r2SCAN0 run on MnSbO2I (P21/m), on the lattice of CdSbO2I finished: largest spin moment on one atom = 4.621 μB
BEEF-vdW run on Li₂ReBr₆ (R-3, #148) (remark: not the ground state) finished: largest spin moment on one atom = 2.353 μB
PBEsol run on TiAl (Fd-3m, #227) (remark: doubtful: two programs disagree under PBEsol) finished: largest spin moment on one atom = 0.973 μB
HISS run on KLu₂FeSe₆ (R-3, #148) finished: largest spin moment on one atom = 3.596 μB
r²SCAN run on Cu₂CoSiSe₄ (Fmm2, #42) finished: largest spin moment on one atom = 2.249 μB
r²SCAN run on Ti2Ge2O7 (C2/m) (remark: doubtful: it relaxed to a cell whose proportions differ from the given one's by over 8%) finished: largest spin moment on one atom = 0.805 μB
r²SCAN run on Ca₂MnO₃ (Immm, #71) finished: largest spin moment on one atom = 4.406 μB
HSE03 run on SrMoF₆ (C2/m, #12) finished: largest spin moment on one atom = 1.257 μB
PBEsol+SOC run on Cs₂MoF₅ (P4/mmm, #123) (remark: not the ground state) finished: largest spin moment on one atom = 2.493 μB, largest orbital moment on one atom, in size = 0.069 μB
r2SCAN+D3(BJ) run on VSeCl (C2/m, #12), same cell size and shape as VSCl finished: largest spin moment on one atom = 1.928 μB
r2SCANh run on Mn2RuC6As6 (P-31m) finished: largest spin moment on one atom = 4.343 μB
HSE06 run on Ba₂LaFeO₆ (Fm-3m, #225), same cell size and shape as Ba₂ScFeO₆ finished: largest spin moment on one atom = 2.624 μB
HSE06 run on tetragonal rutile VO₂, +1.5% biaxial strain parallel to (110), zero out-of-plane strain finished: largest spin moment on one atom = 0.903 μB, energy relative to the unstrained cell = 9.382 meV/atom, mean in-plane stress, positive in tension = 9.938 GPa
r2SCAN+D3(BJ) run on Li₃RhO₄ (Cmmm, #65), -2% biaxial strain parallel to (010) finished: largest spin moment on one atom = 0.910 μB, energy relative to the unstrained cell = 4.677 meV/atom, mean in-plane stress, positive in tension = -4.575 GPa
r²SCAN run on Mg₃Sc₄Ir (P4/mmm, #123) (remark: doubtful) finished: largest spin moment on one atom = 0.305 μB
HSE06 run on rhombohedral LaFeO₃, +2.4% biaxial strain parallel to (0001), zero out-of-plane strain finished: largest spin moment on one atom = 4.212 μB; vs experimental value: unstrained LaFeO3 (Pnma): ordered moment = 4.4 μB (for Fe, 110 K, neutron powder diffraction)
r²SCAN run on MnO₂ (Pnnm, #58), P = 4.5 GPa finished: largest spin moment on one atom = 2.604 μB; vs experimental value: MnO2 (P42/mnm) at ambient pressure: ordered moment = 2.34 μB (for Mn)
LDA (VWN) run on NbAl2Mn3 (P4/mmm), on the lattice of HfAl2Mn3 (remark: doubtful: the result may owe much to the strain of another method's geometry) finished: largest spin moment on one atom = 2.703 μB
WC run on Fe₃Cd (Cmmm, #65) (remark: doubtful: a reported test of magnetic order or of stability may not show what is said of it) finished: largest spin moment on one atom = 2.551 μB
PBEsol+U run on BaMnZnF₆ (P312, #149) finished: largest spin moment on one atom = 4.665 μB
r2SCAN+rVV10 run on Fr₂MnI₂Cl₄ (I4/mmm, #139), -0.5% biaxial strain parallel to (001) finished: largest spin moment on one atom = 3.489 μB, energy relative to the unstrained cell = 0.223 meV/atom, mean in-plane stress, positive in tension = -0.218 GPa
r2SCAN+rVV10 run on magnetite (Fe3O4) (Fd-3m), at 15 GPa (remark: doubtful: the run may have ended in a false, metastable or unconverged electronic or spin state) finished: largest spin moment on one atom = 3.933 μB; vs experimental value: Fe3O4 (Fd-3m) at ambient pressure: ordered moment = 3.82 μB (for Fe, A site, polarized neutron diffraction)
SOGGA run on Ba₂OsBiO₆ (R-3, #148), -1.5% [1-100] uniaxial strain (remark: not the ground state) finished: largest spin moment on one atom = 1.978 μB
PBEsol+SOC run on PtNO₂F₆ (Cmmm, #65), P = 1.5 GPa finished: largest spin moment on one atom = 0.114 μB, largest orbital moment on one atom, in size = 0.263 μB
r²SCAN run on GdOCl (P4/nmm) finished: largest spin moment on one atom = 6.855 μB
HSE06 run on CaRu₂S₂O₄ (C2, #5) (remark: doubtful) finished: largest spin moment on one atom = 1.924 μB
N12 run on Cs₂NiPdCoS₄ (C2/m, #12) finished: largest spin moment on one atom = 0.875 μB, energy of mixing from Cs2Pd2CoS4 and Cs2Ni2CoS4 in the Fmmm structure = 0.672 meV/atom
LDA+U run on CuAgCoBr₄ (I-4, #82), +3% [110] uniaxial strain, lateral dimensions fixed finished: largest spin moment on one atom = 2.629 μB
rVV10 run on MoTlOCl₄ (C2, #5), -0.75% biaxial strain parallel to (100) finished: largest spin moment on one atom = 0.458 μB, energy relative to the unstrained cell = 0.399 meV/atom, mean in-plane stress, positive in tension = -0.362 GPa
r²SCAN run on NaMoTl₂F₆ (Fm-3m, #225), +2% biaxial strain parallel to (111), zero out-of-plane strain finished: largest spin moment on one atom = 1.980 μB, energy relative to the unstrained cell = 4.110 meV/atom, mean in-plane stress, positive in tension = 1.953 GPa
MVS run on NaMoAl₂F₆ (Fm-3m, #225) finished: largest spin moment on one atom = 2.582 μB
TASK run on GdOF (P4/nmm, #129) finished: largest spin moment on one atom = 6.756 μB